{"compound": "W2B (ditungsten boride)", "space_group": "I4/mcm", "experimental value": "formation enthalpy -66.9 kJ/mol, or -0.231 eV/atom (tetragonal, 298 K)", "method": "r2SCAN meta-GGA", "formation energy per atom [eV atom⁻¹]": -0.26}
{"compound": "CaGa2C2 (calcium gallium carbide)", "space_group": "P2/m", "method": "MACE-MPA-0 (machine-learned potential)", "formation energy per atom [eV atom⁻¹]": 0.45}
{"compound": "PtSi", "space_group": "P63mc", "experimental value": "PtSi (Pnma): formation enthalpy -120 kJ/mol, or -0.62 eV/atom (298.15 K)", "method": "DFT-LDA", "remark": "doubtful: it includes the strain energy of another functional's geometry", "formation energy per atom [eV atom⁻¹]": -0.34}
{"compound": "AuAlPCl", "space_group": "R3m", "method": "MACE-MPA-0 (machine-learned potential)", "remark": "doubtful: it includes the strain energy of another functional's geometry", "formation energy per atom [eV atom⁻¹]": -0.27}
{"compound": "Ga2NP", "space_group": "P-3m1", "method": "rVV10", "formation energy per atom [eV atom⁻¹]": 0.35}
{"compound": "TiS (titanium(II) sulfide)", "space_group": "P63mc", "experimental value": "TiS (P63/mmc): formation enthalpy -63.4 kcal/mol (298 K)", "method": "GGA-PBE", "remark": "doubtful: it includes the strain energy of another functional's geometry", "formation energy per atom [eV atom⁻¹]": -1.00}
{"compound": "intermetallic CuHg3", "space_group": "Fm-3m", "method": "GGA-PBEsol", "formation energy per atom [eV atom⁻¹]": 0.22}
{"compound": "CsAu3S2 (cesium gold sulfide)", "space_group": "P-3m1", "method": "r2SCAN meta-GGA", "formation energy per atom [eV atom⁻¹]": -0.58}
{"compound": "Ge6Sn2Se7Te", "space_group": "Pm", "method": "DFT-LDA", "formation energy per atom [eV atom⁻¹]": -0.23}
{"compound": "rock-salt SnSe", "space_group": "Fm-3m", "experimental value": "SnSe (Pnma): formation enthalpy -91 kJ/mol (298 K, thermochemical tables)", "method": "PET-OMAD-S (machine-learned potential)", "formation energy per atom [eV atom⁻¹]": -0.45}
{"compound": "CdZn3O4", "space_group": "P-4m2", "method": "LAK", "formation energy per atom [eV atom⁻¹]": -1.67}
{"compound": "PdTe2", "space_group": "Pa-3", "experimental value": "PdTe2 (P-3m1): formation enthalpy -75.75 kJ/mol, or -0.2617 eV/atom (298.15 K, solution calorimetry)", "method": "GGA-PBE", "formation energy per atom [eV atom⁻¹]": -0.30}
{"compound": "intermetallic TiMo7", "space_group": "P2/m", "method": "AM05", "formation energy per atom [eV atom⁻¹]": -0.08}
{"compound": "TiCa2SiO6", "space_group": "P4/mmm", "method": "SevenNet-l3i5 (machine-learned potential)", "formation energy per atom [eV atom⁻¹]": -2.96}
{"compound": "PrAlSn", "space_group": "I41md", "method": "GGA-PBE", "formation energy per atom [eV atom⁻¹]": -0.54}
{"compound": "VTiCN", "space_group": "P4/mmm", "method": "GGA-PBEsol", "remark": "doubtful: it includes the strain energy of another functional's geometry", "formation energy per atom [eV atom⁻¹]": -1.12}
{"compound": "Hf2Sn2S7Se", "space_group": "P3m1", "method": "PET-OMat-S+D3(BJ) (machine-learned potential)", "formation energy per atom [eV atom⁻¹]": -1.10}
{"compound": "Cd5SSe2Te2", "space_group": "R3m", "method": "r2SCAN+D3(BJ)", "formation energy per atom [eV atom⁻¹]": -0.64}
{"compound": "Zr3GeO8", "space_group": "I-42m", "method": "MACE-MPA-0+D3(BJ) (machine-learned potential)", "formation energy per atom [eV atom⁻¹]": -3.18}
{"compound": "BiCd2PTe6", "space_group": "P31m", "method": "PBEsol+D3(BJ)", "remark": "doubtful: it includes the strain energy of another functional's geometry", "formation energy per atom [eV atom⁻¹]": 0.00}
{"compound": "PdIr2Si3 (palladium iridium silicide)", "space_group": "P4mm", "method": "GGA-PBEsol", "remark": "doubtful: it includes the strain energy of another functional's geometry", "formation energy per atom [eV atom⁻¹]": -0.51}
{"compound": "SnSiO4", "space_group": "P2", "method": "r2SCAN meta-GGA", "formation energy per atom [eV atom⁻¹]": -2.23}
{"compound": "GaAl6As5Sb2", "space_group": "R3m", "method": "PET-OMat-S (machine-learned potential)", "formation energy per atom [eV atom⁻¹]": -0.34}
{"compound": "CoZnO2", "space_group": "P3m1", "system": "spins ferromagnetic", "method": "GGA-PBE", "formation energy per atom [eV atom⁻¹]": -1.07}
{"compound": "PbCdS2 (lead cadmium sulfide)", "space_group": "Cm", "method": "DFT-LDA", "formation energy per atom [eV atom⁻¹]": -0.53}
{"compound": "ScRuP (scandium ruthenium phosphide)", "space_group": "P-62m", "method": "GGA-PBE", "remark": "doubtful: it includes the strain energy of another functional's geometry", "formation energy per atom [eV atom⁻¹]": -1.20}
{"compound": "MgCaO2", "space_group": "P3m1", "method": "vdW-DF2", "remark": "doubtful: it includes the strain energy of another functional's geometry", "formation energy per atom [eV atom⁻¹]": -3.07}
{"compound": "CsAlF4 (cesium tetrafluoroaluminate)", "space_group": "I-4m2", "method": "DFT-LDA", "formation energy per atom [eV atom⁻¹]": -3.53}
{"compound": "Pb4SnSe5 (lead tin selenide)", "space_group": "I4/mmm", "method": "PET-OMat-S (machine-learned potential)", "formation energy per atom [eV atom⁻¹]": -0.54}
{"compound": "Tm3Fe2Si3 (thulium iron silicide)", "space_group": "Cmcm", "method": "GGA-PBE", "formation energy per atom [eV atom⁻¹]": -0.69}
{"compound": "intermetallic Hf2Ta", "space_group": "P-3m1", "method": "r2SCAN meta-GGA", "remark": "doubtful: it includes the strain energy of another functional's geometry", "formation energy per atom [eV atom⁻¹]": 0.19}
{"compound": "Ta2WMoS8 (tantalum tungsten molybdenum sulfide)", "space_group": "Pmm2", "method": "GGA-PBE", "remark": "doubtful: it includes the strain energy of another functional's geometry", "formation energy per atom [eV atom⁻¹]": -0.98}